C8H8Br2N2O3 (Cc): calculated and measured properties

Volume. Calculations give 10.85 Å³/atom with r2SCAN+rVV10. Experiment gives 11.42 Å³/atom (173 K, diffraction).